Simulation summary

compound  space group  case  theory  remark  result  experiment
Cu2ZnGeTe4  I-42m  Ta substituting for Ge, 1 in 4  r2SCAN  -  unit-cell parameter a 6.057 Å; lattice constant c 11.97 Å; average of the 4 shortest interatomic distances from the doping site 2.657 Å; lattice volume change on a per-atom basis 0.824 %  -
rhombohedral ordered BaSe₀.₅Te₀.₅  R-3m  bismuth at the tellurium position, 1 in 7  HSE06+SOC  doubtful: differences from other cells or methods may come from unequal k-meshes, smearings or other settings  theoretical max. energy gap near EF 0.752 eV; theoretical HOMO-LUMO energy gap ΔEHL 0.752 eV  -
cubic W  Im-3m  -  MS0  doubtful  DOS within ~0.4 eV of EF 0.565 states/eV per atom  -
trigonal Y₆RuIn₂  P31m  -  HISS  doubtful: the cell's symmetry or starting geometry may have kept it from a lower structure  DOS within ~0.4 eV of EF 0.818 states/eV per atom  -
RhNiPt3  Cm  -  MACE-MPA-0 (machine-learned potential)  -  G_Hill 80.49 GPa; Young's modulus E in the Hill approximation 217.5 GPa; largest normal-mode wavenumber at the simulation cell's Brillouin-zone center 185.3 cm^-1; ΔE_mix vs. I4/m RhNi₄ and I4/m RhPt₄ -32.76 meV/atom; Poisson's ratio from the Hill-averaged bulk and shear moduli 0.351; longitudinal wave speed cL in a polycrystal 4.536 km s⁻¹  -
monoclinic Mg₃WN₄  C2/m  -  B3PW91  -  theoretical bandgap energy 3.37 eV  -
La5RuTe4  -  (001) film, about 10 Å thick (on the ordered crystal's own axes)  r2SCAN  -  vacuum work function 3.28 eV  -
Rb2N3I  P4/mbm  (100) surface, 9.3 Å film  r2SCAN  -  IP 5.45 eV  -
4H-Ag  -  -  r2SCAN  -  unit-cell parameter a 2.905 Å; lattice constant c 9.478 Å  a = 2.886, c = 10 Å (diffraction)
Cs2Te3  Immm  (100) surface, 4.4 Å film  LAK  -  conduction band minimum below the vacuum level 2.31 eV  -
Bi2OS2  C2/m  sheet, 1 layer  r2SCAN+D3(BJ)  -  ΔHf -0.65 eV per atom  -
trigonal Al  P31m  neutral single vacancy (site 3 of 4), 54-atom cell, from the pure elements  mBEEF  -  E_form 0.61 eV  -
Y4Al3GaO12  P-1  -  r2SCAN  doubtful  effective mass of electrons 1.67 m0  -
rhombohedral KLaSSe(11-20) slab  R3m  4.3 Å film  HSE06  -  surface formation energy 0.51 J/m2  -
tetragonal ordered Hf₀.₈Ti₀.₂C(100) slab  I4/m  7.2 Å film  PBEsol  -  vacuum work function 3.63 eV  -
tetragonal Sr₂SnO₄  P4₂/ncm  iron at the tin position, 1 in 4  LDA  doubtful: it includes the strain energy of another functional's geometry  substitutional energy 2.00 eV  -
monoclinic AsSeCl  C2/m  -  r2SCAN+D3(BJ)  -  orientationally averaged effective hole mass (harmonic average) 0.774 m0  -
NbRhCu4  F-43m  Ir substituting for Rh, 1 in 4  r2SCAN  -  unit-cell parameter a 6.726 Å; average of the 16 shortest interatomic distances from the doping site 2.819 Å; lattice volume change on a per-atom basis -0.045 %  -
hexagonal ordered Hf₀.₅Zr₀.₅N  P6₃/mmc  -  PBEsol  -  theoretical bandgap energy 0.00 eV  -
tetragonal W₂GaSi₃  P4mm  neutral silicon vacancy (next to 4 Ga, 1 Si and 5 W), 24-atom cell, from the pure elements  vdW-DF3-opt1  doubtful: it includes the strain energy of another functional's geometry  E_form 2.87 eV  -
monoclinic WTi₂VC₄(010) slab  C2/m  6.0 Å film  HSE06  -  theoretical bandgap energy 0.00 eV  -
tetragonal TiGa₂Al₃  P-4m2  -  r2SCAN  -  V/N 16.6 Å^3/atom  -
monoclinic MnFe₂C  P2₁/c  -  MVS  -  DOS within ~0.4 eV of EF 0.707 states/eV per atom; near-EF spin polarization -30.54 %; max. atomic spin moment ms 2.476 μ_B  -
orthorhombic Rb₂PdBr₂ClI  Amm2  -  PBEsol+DMFT  -  largest long-lived d-shell local moment in the paramagnetic state 0.001 μ_B; largest instantaneous d-shell magnetic moment 0.790 μ_B  -